Calculated properties

DFT-r2SCAN predicts that TiFeMo in Imma has a ΔH$_{f}$ of 0.1 eV per atom.
SCAN+rVV10 predicts that YAsO3 in R3m has a ΔH$_{f}$ of -2.7 eV per atom.
WC gives Cd$_{2}$Ge$_{2}$AsP$_{3}$ in C2 a ΔH$_{f}$ of -0.1 eV per atom.
DFT-HSE06 gives Ta5Nb3 in P4/mmm (remark: doubtful: it includes the strain energy of another functional's geometry) a ΔH$_{f}$ of 0.0 eV per atom.
PET-OMAD-S (machine-learned potential) gives TlPSSe$_{2}$ in Immm a ΔH$_{f}$ of -0.2 eV per atom.
SevenNet-0 (machine-learned potential) gives rhombohedral KNbO3 in R3m a ΔH$_{f}$ of -2.5 eV per atom. Measurements on KNbO3 (orthorhombic perovskite, Amm2) find a formation enthalpy of -1336 kJ/mol (powder, 298 K, oxide melt solution calorimetry with thermochemical cycle).
DFT-PBEsol predicts that BaMgF$_{4}$ in Cmcm has a ΔH$_{f}$ of -3.7 eV per atom.
PET-OMat-S (machine-learned potential) predicts that Nb$_{6}$Mo$_{2}$WPt$_{3}$ in Immm has a ΔH$_{f}$ of -0.2 eV per atom.
DFT (LDA) gives Hf2CoCuGe2 in P3m1 a ΔH$_{f}$ of -0.7 eV per atom.
r²SCAN+SOC gives Zr$_{2}$CuAs$_{4}$ in P$\bar{4}$m2 a ΔH$_{f}$ of -0.8 eV per atom.
DFT (LDA) gives Ag$_{2}$HfAs$_{2}$ in P$\bar{3}$m1 (remark: doubtful: it includes the strain energy of another functional's geometry) a ΔH$_{f}$ of -0.3 eV per atom.
DFT-HSE06 gives Pt$_{2}$CuAl in P4/mmm a ΔH$_{f}$ of -0.8 eV per atom.
vdW-DF3-opt2 predicts that Ag$_{2}$InGaSe$_{4}$ in I$\bar{4}$ has a ΔH$_{f}$ of -0.4 eV per atom.
DFT-r2SCAN gives TiV2Si2C5 in P3m1 a ΔH$_{f}$ of -0.2 eV per atom.
DFT-r2SCAN gives WNi$_{2}$ in Cmcm a ΔH$_{f}$ of 0.0 eV per atom.
r²SCAN+D4 gives InAl$_{2}$S$_{3}$ in C2/m (remark: doubtful: it includes the strain energy of another functional's geometry) a ΔH$_{f}$ of -0.9 eV per atom.
DFT-PBEsol gives IrAsTe in Pca21 a ΔH$_{f}$ of -0.4 eV per atom.
PET-OMat-S (machine-learned potential) predicts that Na3AuTe2 in R-3c has a ΔH$_{f}$ of -0.8 eV per atom.
DFT (LDA) gives Hf$_{6}$ZnAg$_{5}$ in Cmm2 (remark: doubtful: it includes the strain energy of another functional's geometry) a ΔH$_{f}$ of -0.1 eV per atom.
SevenNet-l3i5 (machine-learned potential) predicts that ScPd$_{2}$Si$_{2}$ in I4/mmm has a ΔH$_{f}$ of -0.8 eV per atom.
DFT (LDA) predicts that Hf$_{2}$Ta$_{2}$C$_{3}$N in Pmmm has a ΔH$_{f}$ of -1.1 eV per atom.
WC gives Mg$_{2}$ZnCdSe$_{4}$ in Cm a ΔH$_{f}$ of -0.9 eV per atom.
DFT-r2SCAN predicts that TiAl$_{2}$Si in Cmcm has a ΔH$_{f}$ of -0.3 eV per atom.
PET-OMAD-S (machine-learned potential) gives BaAu in P6$_{3}$/mmc a ΔH$_{f}$ of -0.6 eV per atom.
vdW-DF gives MoW$_{2}$Ru$_{3}$Ni$_{6}$ in C2/m (remark: doubtful: it includes the strain energy of another functional's geometry) a ΔH$_{f}$ of 0.0 eV per atom.
OFR2 predicts that Sc$_{3}$Y$_{2}$GaN$_{6}$ in P$\bar{6}$m2 has a ΔH$_{f}$ of -1.6 eV per atom.
vdW-DF3-opt2 gives Sc$_{2}$ZrZn in P4mm a ΔH$_{f}$ of -0.2 eV per atom.
WC gives BaInGe in Pnma (remark: doubtful: it includes the strain energy of another functional's geometry) a ΔH$_{f}$ of -0.6 eV per atom.
DFT-r2SCAN gives Cd$_{2}$ZnSTe$_{2}$ in Cm a ΔH$_{f}$ of -0.6 eV per atom.
DFT-HSE06 predicts that Cd3HgSeTe3 in R3m has a ΔH$_{f}$ of -0.5 eV per atom.
RPA@r²SCAN gives HgSnF$_{6}$ in R$\bar{3}$ (remark: doubtful: it includes the strain energy of another functional's geometry) a ΔH$_{f}$ of -2.2 eV per atom.
SevenNet-0 (machine-learned potential) gives Ti$_{2}$PdB$_{2}$ in Cmmm (remark: doubtful: it relaxed to a cell whose proportions differ from the given one's by over 8%) a ΔH$_{f}$ of -0.9 eV per atom.